Calculated properties

According to MACE-MPA-0 (machine-learned potential), TaV6N7 (R-3, no. 148) (remark: without LO-TO splitting) has a highest-frequency Γ mode without LO–TO splitting of 547 cm^-1.

At the SevenNet-l3i5+D3(BJ) (machine-learned potential) level, Zn2PCl (P3m1, no. 156) (remark: without LO-TO splitting) shows a highest-frequency Γ mode without LO–TO splitting of 351 cm^-1.

At the SevenNet-0 (machine-learned potential) level, Lu2BiAlO6 (I4/m, no. 87) (remark: without LO-TO splitting) shows a highest-frequency Γ mode without LO–TO splitting of 782 cm^-1.

According to LDA, hexagonal diamond Si (P63/mmc) (+1.5% biaxial strain in the (0001) plane) (remark: without LO-TO splitting) has a highest-frequency Γ mode without LO–TO splitting of 508 cm^-1. Experiment gives unstrained Si (4-layer polytype, P63/mmc) a highest zone-centre phonon of 516 cm⁻¹ (powder, Raman at room temperature).

At the r2SCAN level, wurtzite silicon carbide (+1.5% equibiaxial strain in (0001), other strain components zero) (remark: without LO-TO splitting) shows a highest-frequency Γ mode without LO–TO splitting of 830 cm^-1. Experiment gives unstrained SiC (3C (zinc blende), F-43m) a highest zone-centre phonon of 797.5 cm⁻¹ (292 K, FTIR reflectance).

At the MACE-MPA-0 (machine-learned potential) level, BiNbSe4 (Cmmm, no. 65) (remark: without LO-TO splitting) shows a highest-frequency Γ mode without LO–TO splitting of 205 cm^-1.

According to PBEsol, TaBSi2 (P3m1, no. 156) (cell parameters taken from TaBGe2) (remark: without LO-TO splitting) has a highest-frequency Γ mode without LO–TO splitting of 569 cm^-1.

According to MACE-MPA-0 (machine-learned potential), CrWFe2Ga4Ge4 (I-42m, no. 121) (remark: without LO-TO splitting) has a highest-frequency Γ mode without LO–TO splitting of 233 cm^-1.

At the PBEsol level, magnesium metatitanate (MgTiO3) (R3m, no. 160) (remark: without LO-TO splitting) shows a highest-frequency Γ mode without LO–TO splitting of 719 cm^-1. When MgTiO3 (R-3) is measured, the highest zone-centre phonon is 714 cm⁻¹ (powder, 293 K, Raman spectroscopy).

At the PET-MAD-S 1.6+D3(BJ) (machine-learned potential) level, indium(III) phosphide (InP) (remark: without LO-TO splitting) shows a highest-frequency Γ mode without LO–TO splitting of 297 cm^-1. Experiment gives it a highest zone-centre phonon of 306.9 cm⁻¹ (zinc blende (B3), confocal micro-Raman).

According to SevenNet-l3i5 (machine-learned potential), WTaCuAl5 (P4/mmm) (remark: without LO-TO splitting) has a highest-frequency Γ mode without LO–TO splitting of 356 cm^-1.

At the PET-OMat-S (machine-learned potential) level, GaAlAsSb (R3m) (remark: without LO-TO splitting) shows a highest-frequency Γ mode without LO–TO splitting of 313 cm^-1.